When bcc gold is calculated with EAM (force field), the volume is 18.0 Å³/atom. Experimentally, Au (Fm-3m) has a volume of 16.88 Å³/atom (293 K, diffraction).
We ran GGA-PBE on a (010) slab of In₃PAsSb (Imm2, No. 44) (4.4 Å film) and found that its calculated band gap is 0.96 eV.
We ran GGA-PBEsol on scandium aluminum gallium nitride (Sc₃AlGa₂N₆) (C2/m, No. 12) and found that its electron effective mass is 0.31 m_e.
We ran GGA-PBEsol on N incorporated on the O sublattice (NO) (site 2 of 4) in magnesium zinc oxide (Mg₆ZnO₇) (R3̄m, No. 166) (14.3% N) and found that its lattice constant a is 2.982 Å, its lattice constant c is 52.11 Å, its mean distance from the doped site to its 6 nearest neighbours is 2.202 Å and its change in volume per atom is 1.774 %.
We ran PET-OMat-S (machine-learned potential) on the (11-20) surface of O3-type NaCrS2 (R-3m) (8.8 Å film) and found that its surface energy is 0.76 J/m2.
When wolframite indium tantalate is calculated with PBE0, the calculated widest gap near the Fermi level is 6.046 eV and the calculated gap between filled and empty levels is 6.046 eV.
When In substituting for Si in beta-Si3N4 (P63/m) (1 in 12) is calculated with mBJ, the net spin moment of the cell is 0.999 μB and the largest spin moment on one atom is 0.351 μB.
When Cd incorporated on the Ag sublattice (CdAg) in calcium silver phosphide (CaAgP) (P6̄2m, No. 189) (1 in 9) is calculated with GGA-PBEsol, the lattice constant a is 6.942 Å, the lattice constant c is 4.182 Å, the mean distance from the doped site to its 12 nearest neighbours is 3.030 Å and the change in volume per atom is 1.164 %.
We ran r2SCAN+D3(BJ) on a neutral Se vacancy (next to 1 Se and 1 Te) in TeSe (P2) (24-atom cell, Se-rich) (remark: doubtful) and found that its formation energy is 1.13 eV.
We ran BLYP on a (010) slab of Nb₂SC (Imm2, No. 44) (7.9 Å film) and found that its work function is 3.76 eV.
When a (0001) slab of corundum-type indium(III) oxide (R3̄c, No. 167) (12.3 Å film) is calculated with r2SCAN meta-GGA, the electron affinity is 4.60 eV. In experiments on In2O3 (Ia-3), the electron affinity is 4.3 eV.
We ran GGA-PBEsol on a (110) slab of CaSrPBr (P4/mmm, No. 123) (12.3 Å film) and found that its electron affinity is 2.88 eV.